Computed values

Within r2SCAN+D3(BJ), Au2CuSn3 (11-20) (P6322) (film thickness 7.4 Å) is found to have a calculated energy gap of 0.00 eV.
Sr4CuAg3Zn2 (Cm) was studied in DFT (r2SCAN), where its calculated energy gap equals 0.00 eV.
Within HISS, SnGe3Te4 (Amm2) is found to have a calculated energy gap of 0.00 eV.
Within HISS+SOC, a (11-20) slab of potassium lanthanum sulfide (KLaS2) (R-3m) (film thickness 12.7 Å) is found to have a calculated energy gap of 3.62 eV. In experiments on KLaS2 (R-3m), the band gap is 3.82 eV (doped, band edge in photoluminescence excitation).